PBE+D3(BJ) gives hexagonal K₂Pb₃C₃O₉F₂ (P6₃/mmc, hexagonal) an atomic volume of 15.0 A^3/atom. When it is measured, the volume is 14.87 Å³/atom (293 K, diffraction).

WC predicts that a trigonal AlBN₂(11-20) slab (P3m1, trigonal) (5.7 Å film) (remark: doubtful: it includes the strain energy of another functional's geometry) has a surface energy σ of 0.99 J/m².